First-principles data

| Crystal | Space group | System | Theory | Remark | Result | experimental value |
|---|---|---|---|---|---|---|
| YScIn$_2$N$_4$ | P4mm | - | r2SCAN meta-GGA | - | volume 12.9 Å³/atom | - |
| In$_5$Sb$_3$Se$_3$ | Pmm2 | - | LAK | doubtful: it includes the strain energy of another functional's geometry | energy of formation -0.46 eV/atom | - |
| Li3Cl2At | Imm2 | -2.4% biaxial strain in the (001) plane | MN15-L | - | calculated band gap 3.02 eV | - |
| HfSiC$_2$ | Pmn2$_1$ | - | PET-OMAD-S (machine-learned potential) | - | shear modulus (Hill average) 149.9 GPa; Young's modulus (Hill average) 363.2 GPa; Poisson's ratio (Hill average) 0.211; longitudinal speed of sound in a polycrystal 6.937 km/s; transverse speed of sound in a polycrystal 4.197 km/s; elastic Debye temperature 616.5 K | - |
| TaRu$_3$ | Pm-3m | - | r2SCAN+rVV10 | - | density of states within about 0.4 eV of the Fermi level 1.069 states/eV per atom | - |
| ZrSe3 | P21/m | - | rVV10 | - | volume 24.8 Å³/atom | volume 23.74 Å³/atom (diffraction) |
| KAgO$_2$ | C2/m | - | HSE06 hybrid DFT | - | density 4.448 g/cm³; mean distance to the nearest neighbour 2.180 Å; lattice constant a 7.512 Å; lattice constant b 3.016 Å; lattice constant c 6.886 Å; β of the conventional cell 121.1 ° | - |
| GaAl$_3$N$_4$ | R3m | ε$_{biax}$ = +2% in the (0001) plane | CHGNet 0.3.0+D3(BJ) (machine-learned potential) | - | energy relative to the unstrained cell 10.09 meV/atom; mean in-plane stress, positive in tension 7.133 GPa | - |
| NbSi$_2$C$_3$ | I-4m2 | - | SevenNet-l3i5 (machine-learned potential) | - | lowest optical phonon at the zone centre (negative if imaginary) 128.2 cm⁻¹ | - |
| Ti$_3$GaC | Cmcm | -0.8% [001] uniaxial strain | DFT (PBEsol) | - | volume 13.7 Å³/atom | - |
| Cd$_3$Zn$_2$S$_3$Se$_2$ | R3m | - | DFT-LDA | - | volume 23.3 Å³/atom | - |
| Zr3Pt2NiGa3 | P-62m | - | r2SCAN meta-GGA | - | density 10.16 g/cm³; mean distance to the nearest neighbour 2.630 Å; lattice constant a 7.065 Å; lattice constant c 3.523 Å; mean distance from the Zr site to its 13 nearest neighbours 3.014 Å | - |
| SnMoS$_4$ | Amm2 | - | rVV10 | - | volume 21.8 Å³/atom | - |
| In2SbGaAlAs5 | Cm | - | r2SCAN-L | - | volume 27.0 Å³/atom | - |
| Au$_2$AgPd$_3$In$_2$ | C222 | - | HSE06 hybrid DFT | - | calculated band gap 0.00 eV | - |
| In$_6$AlP$_7$ | I-4m2 | - | r2SCAN meta-GGA | - | hole mass (harmonic mean over directions) 0.211 m_e | - |